With r2SCAN, we obtain for cubic thorium dioxide a calculated smallest valence-to-conduction band separation at the same k-point of 4.99 eV. Experiment gives it a band gap of 5.5 eV (approximate).
Calculations on SrZn2Sb2 (P-3m1) with HSE06 yield a calculated smallest valence-to-conduction band separation at the same k-point of 0.35 eV. In the lab, SrZn2Sb2 (P-3m1) shows a band gap of 0.27 eV (polycrystal, thermal gap from the Seebeck maximum).